Benchmark for sulvanite-type NbCu3Te4

Lattice constant a
- calculated, PBEsol: 5.862 Å
- calculated, r2SCAN: 5.962 Å
- experiment: 5.922 Å (powder, X-ray diffraction)
- experiment: 5.923 Å (powder)